First-principles data

compound  space group  experiment  functional  atomic volume [Å^3/atom]
thiospinel NiCo2S4  -  -  MACE-MPA-0 (machine-learned potential)  14.6
rocksalt BP  -  BP (F-43m): volume 11.77 Å³/atom (diffraction)  GFN1-xTB (tight binding)  10.6
NaRhO2  #166  volume 10.75 Å³/atom (diffraction)  GGA-PBEsol  10.7
Al2CO  #160  -  GGA-PBE  11.6